How well do first-principles methods describe AlSe4Cl4 (Pca21)?

### Volume
| source | value | notes |
|---|---|---|
| HSE06 | 32.49 Å³/atom | calculated |
| lab | 29.23 Å³/atom | diffraction |